Calculated properties

Ti2AgH2 (I4/mmm) / rev-vdW-DF2 / atomic volume: 11.0 A^3/atom
Ca2CrO3 (Immm) / r2SCAN meta-GGA / atomic volume: 12.7 A^3/atom
K2CuMnF8 (P4/m) / r2SCAN meta-GGA / atomic volume: 14.2 A^3/atom
RbSiF5 (Pc) / PBE0 / atomic volume: 15.2 A^3/atom
Hg3Te2Cl2 (I2_13) / r²SCAN+D3 / atomic volume: 29.2 A^3/atom; vs measured: volume = 29.01 Å³/atom (diffraction)
MgNiTe (F-43m) / r2SCAN meta-GGA / atomic volume: 18.5 A^3/atom
NaSbO2 (C2/c) / r2SCAN meta-GGA / atomic volume: 15.5 A^3/atom
U2Fe2Sn (P4/mbm), non-spin-polarized / r2SCAN meta-GGA / atomic volume: 17.4 A^3/atom; vs measured: U2Fe2Sn (P4/mbm): volume = 18.34 Å³/atom (diffraction)
VWC2 (P-6m2) / r2SCAN meta-GGA / atomic volume: 9.8 A^3/atom
LuBi2O4Cl (P4/mmm) / r²SCAN+rVV10 / atomic volume: 16.1 A^3/atom; vs measured: volume = 16.18 Å³/atom (diffraction)
tetragonal BiOI (P4/nmm) / rev-vdW-DF2 / atomic volume: 24.8 A^3/atom; vs measured: volume = 24.34 Å³/atom (295 K, diffraction)
EuLu2Pt2 (Cmmm) / r2SCAN meta-GGA / atomic volume: 25.3 A^3/atom
GdHO (R-3m) / r2SCAN meta-GGA / atomic volume: 13.3 A^3/atom
Ac2TiSeS4 (Pmc2_1) / r²SCAN+rVV10 / atomic volume: 23.8 A^3/atom
GaTaF6 (Fm-3m) / PBE0 / atomic volume: 23.9 A^3/atom
MnCu3Ge2 (P4mm) / r²SCAN+rVV10 / atomic volume: 13.8 A^3/atom
CsNaAu (P-3m1) / r²SCAN+rVV10 / atomic volume: 44.9 A^3/atom
SiF4 (I-43m) / DFT (PBE) / atomic volume: 19.6 A^3/atom
Na2Ru3Rh3B4 (P6/mmm) / r2SCAN meta-GGA / atomic volume: 12.9 A^3/atom
cubic double perovskite Sr2AlTaO6 / r2SCAN meta-GGA / atomic volume: 11.8 A^3/atom
LiFe2RuO6 (R3) / r²SCAN+rVV10 / atomic volume: 10.0 A^3/atom
Li6NBr3 (Fm-3m) / HSE06 hybrid DFT / atomic volume: 17.9 A^3/atom; vs measured: volume = 17.59 Å³/atom (diffraction)
LuTh5Bi3 (I4/mmm) / r²SCAN+rVV10 / atomic volume: 30.9 A^3/atom
Ba2LaPaO6 (Fm-3m) / HSE06 hybrid DFT / atomic volume: 18.4 A^3/atom